How well do first-principles methods describe Cu3AsSe4 (I-42m)?

Lattice constant a. Measurements give 5.57 Å (tetragonal, sphalerite-like). Calculations give 5.638 Å with PBE, 5.538 Å with PBEsol, 5.566 Å with r²SCAN and 5.483 Å with LDA.

Lattice constant c. In the lab it is 10.957 Å (tetragonal, sphalerite-like). Calculations give 11.06 Å with r²SCAN, 11.19 Å with PBE, 10.98 Å with PBEsol and 10.86 Å with LDA.

Lattice thermal conductivity at 300 K. Measurements give 1.9 W/(m K) (thermal conductivity, 300 K). Calculations give 4.2 W/(m K) with r²SCAN.

Formation energy. In the lab it is -146.3 kJ/mol, or -0.1895 eV/atom (formation enthalpy, powder, 298 K, EMF) and -157.2 kJ/mol, or -0.2037 eV/atom (formation enthalpy, 298 K, EMF). Calculations give -0.244 eV/atom with HSE06, -0.18 eV/atom with r2SCAN+rVV10, -0.155 eV/atom with PBE, -0.037 eV/atom with TM, -0.195 eV/atom with r²SCAN, -0.154 eV/atom with MACE-MPA-0 (machine-learned potential), -0.126 eV/atom with PBEsol, -0.013 eV/atom with vdW-DF-C09, -0.006 eV/atom with LDA, -0.246 eV/atom with HSEsol and -0.153 eV/atom with PET-OMat-S (machine-learned potential).

Debye temperature. Measurements give 169 K (300 K). Calculations give 260 K with r²SCAN.

Young's modulus. Measurements give 70 GPa (298 K). Calculations give 70 GPa with r2SCAN+rVV10 and 70 GPa with r²SCAN.